Computed values

## laitakarite (Bi4Se3) in R-3m, Pb substituting for Bi (next to 6 Se), 25% Pb
rev-vdW-DF2 results
lattice constant a: 4.196 Å
lattice constant c: 41.58 Å
mean distance from the doped site to its 6 nearest neighbours: 3.075 Å

## NaCl-type GaN, (001) facet, film thickness 8.4 Å
DFT-r2SCAN results
ionization energy: 4.8 eV
experiment: GaN (P63mc): ionisation energy = 7.5 eV (p-type; sum of electron affinity and band gap)

## H<sub>4</sub>FeO<sub>2</sub>Cl<sub>2</sub> in C2/m
DFT-PBE results
remark: doubtful
lattice constant a: 8.361 Å
experiment: a = 7.352, b = 8.561, c = 3.637 Å (298 K, X-ray powder diffraction, on the paper's own axes)

## YSc3AlN5 in Cm
DFT-PBEsol results
remark: doubtful: the cell and its end members may not have kept one structure
energy of mixing from YSc4N5 and YAl4N5 in the I4/m structure: 58.60 meV/atom

## ordered PbSe<sub>0.6</sub>Te<sub>0.4</sub> in C2/m, (100) facet, film thickness 19.1 Å
DFT (LDA) results
calculated smallest direct gap: 0.667 eV

## NiW<sub>2</sub> in I4/mmm
RPBE results
density of states within about 0.2 eV of the Fermi level: 1.396 states/eV per atom
mean Fermi velocity: 1.986 10⁵ m/s

## alpha-TiNBr in Pmmn
PBE+D3(BJ) results
volume: 18 Å³/atom
experiment: volume = 18.26 Å³/atom (diffraction)

## high-temperature clinoenstatite (MgSiO<sub>3</sub>), (001) facet, film thickness 9.9 Å
DFT-PBE results
electron affinity: 3.2 eV

## geikielite (MgTiO3) in R-3, (0001) surface, 13.9 Å film
DFT-PBE results
ionization energy: 5.9 eV

## ordered AlSe<sub>0.5</sub>S<sub>0.5</sub> in P-6m2, point defect P<sub>S</sub>, 1/8 substitution
PBEsol+D3(BJ) results
remark: doubtful
net spin moment of the cell: 0.982 μB

## GeBi3SbTe7 in P3m1, neutral Te interstitial, 36-atom cell, from the pure elements
DFT (LDA) results
remark: doubtful
formation energy: 2.3 eV

## NiPd in P-6m2
PET-OMat-S (machine-learned potential) results
bulk modulus: 179 GPa